Calculated properties

## greenockite (CdS), (0001) in-plane biaxial strain of +0.8%
Stillinger-Weber (force field) results
atomic volume: 25.1 A^3/atom
observed: unstrained CdS (P63mc): volume = 25.12 Å³/atom (diffraction)

## AgFeH4 (space group Cmmm)
r2SCAN+rVV10 results
computed energy gap: 0.00 eV

## La4Mn3NiSi4 (space group Pmm2)
MACE-MPA-0 (machine-learned potential) results
atomic volume: 20.8 A^3/atom

## Ag<sub>2</sub>CuAl (space group No. 15)
DFT-r2SCAN results
calculated density: 8.383 g/cc
mean nearest-neighbour (NN) spacing: 2.617 Å
unit-cell parameter a: 9.386 Å
unit cell dimension b: 5.667 Å
unit-cell edge length c: 9.467 Å
β (conventional cell): 105.5 degrees